Benchmark for LiLuF4 (I41/a)

Lattice thermal conductivity at 300 K
- calculated, Boltzmann equation in r2SCAN: 5.3 W/(m K)
- calculated, Boltzmann equation in the hybrid HSE06: 4.8 W/(m K)
- calculated, DFT-r2SCAN: 5.3 W/(m K)
- experiment: 6 W/(m K) (thermal conductivity, scheelite, 300 K)

Lattice constant a
- calculated, PBE0: 5.133 Å
- calculated, vdW-DF3-opt2: 5.13 Å
- calculated, DFT (LDA): 5.021 Å
- calculated, DFT-PBE: 5.189 Å
- calculated, r2SCAN+D3: 5.089 Å
- calculated, DFT-r2SCAN: 5.11 Å
- calculated, DFT-HSE06: 5.138 Å
- calculated, DFT-PBEsol: 5.12 Å
- calculated, LAK: 5.126 Å
- calculated, BLYP: 5.219 Å
- calculated, revPBE: 5.261 Å
- calculated, RPBE: 5.275 Å
- calculated, revPBE+D3: 5.171 Å
- calculated, AM05: 5.158 Å
- experiment: 5.132 Å (scheelite type)
- experiment: 5.13 Å
- experiment: 5.126 Å (scheelite, single crystal)

Thermal expansion at 300 K
- calculated, DFT-r2SCAN: 12.9 10⁻⁶/K
- calculated, r2SCAN, quasi-harmonic to first order: 12.2 10⁻⁶/K
- experiment: 10.8 10⁻⁶/K (along c, 300 K)
- experiment: 13.6 10⁻⁶/K (along a, 300 K)

Density
- calculated, DFT-PBEsol: 6.219 g/cm³
- calculated, r2SCAN+rVV10: 6.33 g/cm³
- calculated, r2SCAN+U: 6.24 g/cm³
- calculated, r2SCAN0: 6.31 g/cm³
- calculated, DFT-HSE06: 6.136 g/cm³
- calculated, DFT-r2SCAN: 6.24 g/cm³
- calculated, PBE0: 6.14 g/cm³
- calculated, DFT-PBE: 5.97 g/cm³
- experiment: 6.15 g/cm³
- experiment: 6.186 g/cm³ (scheelite, 300 K)
- experiment: 6.19 g/cm³ (scheelite, single crystal)

Bulk modulus
- calculated, PBE+D3: 86.7 GPa
- calculated, rVV10: 89.2 GPa
- calculated, PBE0: 89 GPa
- calculated, r2SCAN+D3: 95.8 GPa
- calculated, DFT-PBE: 81.7 GPa
- calculated, DFT-r2SCAN: 93 GPa
- calculated, r2SCAN+rVV10: 96.8 GPa
- calculated, DFT-PBEsol: 88.9 GPa
- calculated, DFT (LDA): 103 GPa
- calculated, vdW-DF-cx: 86.1 GPa
- calculated, DFT-HSE06: 88.3 GPa
- calculated, r2SCANh: 94.6 GPa
- calculated, vdW-DF2: 83.3 GPa
- calculated, r2SCAN+D4: 94.7 GPa
- experiment: 85 GPa (scheelite, 298 K, Birch-Murnaghan fit, synchrotron powder XRD)

Lattice constant c
- calculated, BEEF-vdW: 10.77 Å
- calculated, DFT-r2SCAN: 10.54 Å
- calculated, DFT-HSE06: 10.57 Å
- calculated, MS2: 10.51 Å
- calculated, DFT (LDA): 10.33 Å
- calculated, AM05: 10.54 Å
- calculated, optB88-vdW: 10.6 Å
- calculated, DFT-PBE: 10.65 Å
- calculated, PBE+D3: 10.6 Å
- calculated, vdW-DF2: 10.8 Å
- calculated, DFT-PBEsol: 10.48 Å
- calculated, r2SCANh: 10.5 Å
- calculated, PBE0: 10.58 Å
- calculated, LAK: 10.57 Å
- experiment: 10.53 Å (scheelite, single crystal)
- experiment: 10.55 Å
- experiment: 10.59 Å (scheelite type)
- experiment: 10.52 Å (single crystal)

Band gap
- calculated, BEEF-vdW: 7.74 eV
- calculated, LAK: 7.91 eV
- calculated, PBE0: 10.74 eV
- calculated, DFT (LDA): 7.03 eV
- calculated, WC: 7.34 eV
- calculated, DFT-HSE06: 10.06 eV
- calculated, DFT-PBEsol: 7.29 eV
- calculated, DFT-PBE: 7.37 eV
- calculated, vdW-DF-cx: 7.43 eV
- calculated, MS2: 7.46 eV
- calculated, r2SCAN+rVV10: 7.96 eV
- calculated, DFT-r2SCAN: 8.04 eV
- calculated, RPBE: 7.49 eV
- calculated, r2SCAN+D4: 8.06 eV
- experiment: 10.4 eV (scheelite, single crystal)
- experiment: 11.0 eV (scheelite)